Calculated properties

cubic ruthenium diselenide, at p = 6 GPa; DFT-PBEsol; K_0 190 GPa
gamma titanium aluminide, at p = 2 GPa; DFT-PBEsol; K_0 128 GPa [experiment: TiAl (γ, P4/mmm) at ambient pressure: bulk modulus = 110 GPa (298 K)]
ZB indium(III) arsenide; PET-OMAD-S (machine-learned potential); K_0 54 GPa [experiment: bulk modulus = 58 GPa]
hexagonal LaLiGe (P63mc); DFT-PBEsol; K_0 56 GPa
BeTe (F-43m); DFT-PBE; K_0 57 GPa [experiment: bulk modulus = 66.8 GPa]
MgO (Fm-3m); DFT-PBEsol; K_0 158 GPa [experiment: bulk modulus = 163 GPa (periclase, adiabatic)]
trigonal ordered Cd0.5Zn0.5Se (P3m1); DFT-PBEsol; K_0 56 GPa
rhombohedral AlBNP (R3m); PBE+D3(BJ); K_0 172 GPa
tetragonal ordered Ga0.75Al0.25Sb (P-4m2); DFT-PBEsol; K_0 53 GPa
rhombohedral sodium indate (R-3m); PET-OMAD-S (machine-learned potential); K_0 93 GPa
trigonal ordered Sc0.5Ga0.5N (P3m1), (0001)-plane biaxial strain: -3%; DFT-PBEsol; K_0 181 GPa
monoclinic ordered Cd0.25Zn0.75S (Cm); PET-OMAD-S (machine-learned potential); K_0 71 GPa
rhombohedral B2PSb (R3m), -1.5% [0001] uniaxial strain; DFT-PBEsol; K_0 135 GPa
hexagonal close-packed rhenium, at p = 4 GPa; PET-OMAD-S (machine-learned potential); K_0 343 GPa [experiment: Re (P63/mmc) at ambient pressure: bulk modulus = 358.7 GPa (298 K, isothermal, ultrasonic)]
rhombohedral AlBNAs (R3m); PET-OMat-S (machine-learned potential); K_0 142 GPa
CdZnSeTe (P3m1); DFT-PBEsol; K_0 48 GPa
trigonal ordered In0.5Al0.5P (P3m1), (0001)-plane biaxial strain: -1.6%; DFT-PBEsol; K_0 83 GPa
trigonal BaAlGeH (P3m1); DFT-PBEsol; K_0 51 GPa
anti-La2O3-type Mg3Sb2, at p = 1 GPa; DFT-PBEsol; K_0 50 GPa [experiment: Mg3Sb2 (P-3m1) at ambient pressure: bulk modulus = 36.4 GPa (resonant ultrasound spectroscopy)]
Ta (Im-3m); DFT-PBE; K_0 203 GPa [experiment: bulk modulus = 205.7 GPa (isothermal, piston-cylinder compression)]
xenotime-type lutetium orthophosphate; DFT-PBEsol; K_0 157 GPa [experiment: bulk modulus = 169.3 GPa (Hill average of elastic constants measured by Brillouin scattering)]
barium metal-I; DFT-PBEsol; K_0 9 GPa [experiment: bulk modulus = 10.3 GPa (bcc, 298 K, annealed)]
trigonal Pb2CdTe3 (P-3m1); DFT-PBEsol; K_0 48 GPa
zircon-type LuVO4 (I41/amd); PET-OMAD-S (machine-learned potential); K_0 111 GPa [experiment: bulk modulus = 147 GPa (powder, high-pressure X-ray diffraction in methanol-ethanol)]
CsCl-type YZn; DFT-PBEsol; K_0 67 GPa [experiment: bulk modulus = 64.2 GPa (single crystal, from single-crystal elastic constants)]
zincblende cadmium telluride (F-43m), (001)-plane biaxial strain: +2.4%; DFT-PBEsol; K_0 39 GPa [experiment: CdTe (zincblende, F-43m): bulk modulus = 42 GPa (powder, high-pressure XRD)]
cubic Mg8PbGe3 (Pm-3m); DFT-PBEsol; K_0 49 GPa
orthorhombic W2CoNi (Pmmm); DFT-PBEsol; K_0 296 GPa
tetragonal InBN2 (P-4m2), (001)-plane biaxial strain: +1%; DFT-PBEsol; K_0 209 GPa
tetragonal LaRhGa3 (I4mm); PET-OMat-S (machine-learned potential); K_0 78 GPa
rhombohedral AlBAs2 (R3m); PET-OMAD-S (machine-learned potential); K_0 85 GPa
cubic ordered In0.25Ga0.75Sb (P-43m); DFT (LDA); K_0 54 GPa